DFT results

compound & space group & system & method & result & observed \\
\hline
MgCdSe$_{2}$ & P3m1, no. 156 & - & DFT-PBEsol & C$_{33}$ 74.96 GPa; C$_{44}$ 13.06 GPa; ν$_{VRH}$ 0.366; longitudinal wave speed c$_{L}$ in a polycrystal 3.924 km/s; shear sound speed (polycrystalline) 1.802 km/s; Debye temperature from elastic constants 201.0 K & - \\
tetragonal lead titanate & - & +0.8% isotropic strain within the (001) plane & DFT-PBEsol & C$_{33}$ 56.39 GPa; C$_{44}$ 52.38 GPa; elastic strain energy 0.622 meV/atom; average in-plane normal stress (+ tensile, − compressive) 1.046 GPa; ν$_{VRH}$ 0.259; longitudinal wave speed c$_{L}$ in a polycrystal 4.310 km/s & unstrained PbTiO3 (perovskite, P4mm): C44 65 GPa (300 K, Brillouin scattering); unstrained PbTiO3 (tetragonal perovskite, P4mm): Poisson's ratio 0.2; unstrained PbTiO3 (tetragonal, P4mm): C33 66 GPa \\